With MACE-MPA-0 (machine-learned potential), we obtain for neutral phosphorus on the arsenic site (P_As) (site 3 of 4) in InGa5P2As4 (Pmm2, no. 25) (24 atoms per supercell, pure elements as reference) an energy of formation of -0.12 eV.
With hybrid DFT (HSE06), we obtain for a neutral interstitial carbon atom (C_i) in VW3N4 (Pmm2, no. 25) (32 atoms per supercell, pure elements as reference) (remark: doubtful: it includes the strain energy of another functional's geometry) an energy of formation of 3.21 eV.
With hybrid DFT (HSE06), we obtain for Hg substituting for Cd in stannite Cu2CdGeSe4 (I-42m) (1 in 5) a computed largest gap near EF of 0.769 eV and a computed ε(lowest unoccupied) − ε(highest occupied) of 0.769 eV. As measured, undoped Cu2CdGeSe4 (tetragonal stannite, I-42m) has a band gap of 1.2 eV (single crystal, 300 K, optical absorption).
Calculations on the (010) surface of In5PAs3Sb (Imm2) (8.7 Å film) with HSEsol yield an ionization energy of 5.10 eV.
With SevenNet-0 (machine-learned potential), we obtain for HfTiCrSi2 (Cmmm, no. 65) (remark: doubtful: it relaxed to a cell whose proportions differ from the given one's by over 8%) a speed of sound (shear waves, polycrystal) of 2.878 km/s and an elastic Debye temperature θD of 388.3 K.
Calculations on the (010) surface plane of TlCuTiTe3 (P21/m, no. 11) (slab thickness = 7.8 Å) with hybrid DFT (HSE06) (remark: doubtful: it includes the strain energy of another functional's geometry) yield a surface energy of 0.26 J/m^2.
Calculations on Cs2ZnF5 (P4/mmm, no. 123) with TM (remark: doubtful: the average over energy may be far from the value at the Fermi level itself, and can even change the other way) yield a near-Fermi-level density of states (DOS, window half-width ≈ 0.4 eV) of 0.556 states/eV per atom.
With DFT (LDA), we obtain for the (100) surface of Sr3InAlSi2 (Imm2) (8.5 Å film) a work function of 2.89 eV.
Calculations on the (010) surface plane of CsAgSe4 (P212121, no. 19) (slab thickness = 8.9 Å) with PBEsol+D3(BJ) (remark: doubtful: the cell's symmetry or starting geometry may have kept it from a lower structure) yield a computed energy band gap of 0.35 eV. As measured, bulk CsAgSe4 (P212121) has a band gap of 1.63 eV (optical diffuse reflectance).
With TM, we obtain for the (110) surface of Fe4Ir (I4/m) (13.7 Å film) (remark: doubtful: it includes the strain energy of another functional's geometry) a surface energy of 3.29 J/m^2.
Calculations on the (110) surface plane of YNb2Ru3 (P4/mmm, no. 123) (slab thickness = 8.9 Å) with HSE12 yield a computed energy band gap of 0.00 eV.
Calculations on Nb4Cr2RuPd (Pm, no. 6) with DFT (r2SCAN) yield a near-Fermi-level density of states (DOS, window half-width ≈ 0.4 eV) of 0.754 states/eV per atom, a spin polarization around the Fermi energy of -0.52 % and a maximum site-projected spin moment of 2.258 μ_B.